Simulation summary

* Ga4AlBN4Sb2 (space group Cm): HISS calculated band gap 0.00 eV
* Pt<sub>2</sub>Zn<sub>4</sub>AlSi, slab model of the (11-20) surface, thickness t ≈ 10 Å (ordered-cell indices), Ni substitution at the outermost Pt sites: hybrid DFT (HSE06) calculated band gap 0.00 eV
* V<sub>2</sub>CSn MAX phase(11-20), 7.7 Å thick: hybrid DFT (HSE06) calculated band gap 0.00 eV
* PdAu<sub>2</sub>Sn<sub>2</sub>Sb<sub>2</sub>(110) (space group C2/m), 11.9 Å thick: HISS+SOC calculated band gap 0.00 eV
* Fe<sub>4</sub>ZnGa(110) (space group C2/m), 14.0 Å thick: HISS calculated band gap 0.00 eV
* disodium hexachloropalladate (Na<sub>2</sub>PdCl<sub>6</sub>) (space group R-3): r²SCAN+D3(BJ) calculated band gap 1.77 eV
* MnFe<sub>2</sub>Pd<sub>3</sub>Ni<sub>3</sub> (space group R32): r²SCAN+rVV10 calculated band gap 0.00 eV
* HgIn2PbCl4 (space group C2/m): hybrid DFT (HSE06) calculated band gap 1.96 eV
* Ag2BrCl3 (space group Pm), sheet, 1 layer: v2-sregTM calculated band gap 0.00 eV
* ordered In<sub>0.6</sub>Al<sub>0.4</sub>P(010) (space group Cm), 4.0 Å thick: r²SCAN+D4 calculated band gap 2.30 eV; vs experiment: In0.6Al0.4P (alloy, P63mc): band gap = 2.23 eV (nanostructure, 300 K, photoluminescence)
* Al<sub>2</sub>SiO<sub>5</sub> (space group Cmcm): B1WC calculated band gap 7.42 eV; vs experiment: Al2SiO5 (Pnma): band gap = 9.1 eV (single crystal, XPS valence edge plus core-level electron energy loss onset)
* SrCaInN(001) (space group Cmcm), 9.9 Å thick: hybrid DFT (HSE06) calculated band gap 0.00 eV
* Zr<sub>2</sub>FeSi<sub>2</sub>(010) (space group C2/m), 3.9 Å thick: hybrid DFT (HSE06) calculated band gap 0.00 eV
* Tl2HfBr2I4 (space group C2/m): hybrid DFT (HSE06) calculated band gap 3.09 eV
* NbV<sub>3</sub>O<sub>8</sub> (space group C2/m): r²SCAN-L calculated band gap 0.00 eV
* Ca<sub>2</sub>Ge<sub>3</sub>O<sub>8</sub>(110) (space group C2/m), 10.3 Å thick: hybrid DFT (HSE06) calculated band gap 4.83 eV
* Ga<sub>6</sub>Te<sub>5</sub>Se (space group Cm), two-dimensional structure, 1 monolayer: DFT-LDA calculated band gap 1.34 eV
* MoCrP<sub>4</sub> (space group Cm): PBEsol+DMFT calculated band gap 0.00 eV
* Hf<sub>5</sub>C<sub>4</sub>N(001) (space group I4/m), 9.2 Å thick: HSE03 calculated band gap 0.00 eV
* GdNi<sub>4</sub>Ge (space group Cmmm): hybrid DFT (HSE06) calculated band gap 0.00 eV
* NbFeNiGa(100) (space group I-4m2), 5.8 Å thick: DFT (r2SCAN) calculated band gap 0.00 eV
* LaYTe<sub>2</sub>O<sub>2</sub> (space group Aea2): hybrid DFT (HSE06) calculated band gap 0.00 eV
* Pb2CdI6 (space group P-31m), sheet, 2 layers: HSE06+D3 calculated band gap 3.32 eV
* Sc<sub>5</sub>BiTe<sub>4</sub>(010) (space group Immm), 8.8 Å thick: hybrid DFT (HSE06) calculated band gap 0.00 eV
* YScIr<sub>6</sub>B (space group F-43m): DFT (PBEsol) calculated band gap 0.00 eV
* Hf<sub>7</sub>ZrFe<sub>2</sub>Ni<sub>2</sub>As<sub>4</sub> (space group Cm): hybrid DFT (HSE06) calculated band gap 0.00 eV
* Ba<sub>2</sub>CdSb<sub>2</sub> (space group Cmc2<sub>1</sub>): hybrid DFT (HSE06) calculated band gap 1.03 eV
* NaH<sub>3</sub>O<sub>2</sub> (space group Pbca), two-dimensional structure, N = 2 layers: r²SCAN+D3(BJ)-ATM calculated band gap 4.95 eV
* Ga<sub>2</sub>SiTe (space group I-42d): hybrid DFT (HSE06) calculated band gap 1.49 eV
* Ca<sub>2</sub>Pd<sub>6</sub>Sb(001) (space group C2/m), 12.1 Å thick: DFT (r2SCAN) calculated band gap 0.00 eV
* SnTiNb<sub>2</sub>S<sub>8</sub> (space group C2): HSE06+D3(BJ) calculated band gap 0.00 eV
* Sc<sub>3</sub>PdAl<sub>3</sub>Si<sub>2</sub>(10-10) (space group P-62m), 5.7 Å thick: hybrid DFT (HSE06) calculated band gap 0.00 eV